Computed values

ordered BaZr$_{0.5}$Ti$_{0.5}$O$_{3}$ (P4/mmm) / PBE0 / calculated band gap 3.9 eV [lab value: BaZr0.5Ti0.5O3 (alloy, Pm-3m): band gap 3.3 eV (diffuse reflectance)]
NiCrAs (P$\bar{6}$2m), -2.4% equibiaxial strain in (0001) / PBEsol / net moment 0.9 μB per atom [lab value: NiCrAs (P-62m): net moment 0.37 μB/atom (at 4.2 K, from magnetisation, by an Arrott plot, on a polycrystal)]
YP (Fm$\bar{3}$m) / PBE / volume 23 Å³ per atom [lab value: volume 22.69 Å³/atom (diffraction)]
Hf2Ge2TeO (P4mm) / MACE-MPA-0 (machine-learned potential) (remark: without LO-TO splitting) / top optical phonon 348 cm⁻¹
MgGeN$_{2}$ (P3m1) / RPBE / elastic constant C44 51.59 GPa
ordered Cd$_{0.5}$Zn$_{0.5}$Se$_{0.5}$S$_{0.5}$ (I2$_{1}$2$_{1}$2$_{1}$) / PBEsol / volume 24 Å³ per atom
TiSi2C2Sn (P3m1), at 2 GPa / PBEsol / volume 14 Å³ per atom
Cd$_{2}$CaP$_{2}$ (P$\bar{3}$m1), -1% equibiaxial strain in (0001) / PBE+D3 / hole mass (harmonic mean over directions) 0.187 m_e
HfSrP$_{2}$ (R$\bar{3}$m), pressurized to 1.5 GPa / LDA / volume 21 Å³ per atom
ordered InGa$_{0.5}$Al$_{0.5}$Se$_{3}$ (R3), uniaxial [0001] strain of +2.25% / SevenNet-l3i5 (machine-learned potential) / energy relative to the unstrained cell 2.669 meV/atom / uniaxial stress, positive in tension 1.577 GPa
Zn$_{2}$As$_{2}$O$_{7}$ (C2/m) / CHGNet 0.3.0 (machine-learned potential) / volume 12 Å³ per atom [lab value: Zn2As2O7 (C2/c): volume 12.13 Å³/atom (240 K, diffraction)]
SnMgSiO$_{5}$ (Amm2), uniaxial [001] strain of +1.6% / r²SCAN / energy relative to the unstrained cell 1.870 meV/atom / uniaxial stress, positive in tension 3.351 GPa
cassiterite (SnO$_{2}$), +3% equibiaxial strain in (001) / PBE / strain normal to the (001) plane -1.776 %
ordered In$_{0.5}$Al$_{0.5}$P$_{0.5}$As$_{0.5}$ (R3m), +1% equibiaxial strain in (0001) / GFN1-xTB (tight binding) / volume 24 Å³ per atom
Bi3AlO6 (Cm) / LDA / calculated smallest direct gap 1.751 eV
BaSrTi2O6 (P4/mmm), on the lattice of BaSrHf2O6 / PBEsol / mean electron mass 0.62 electron masses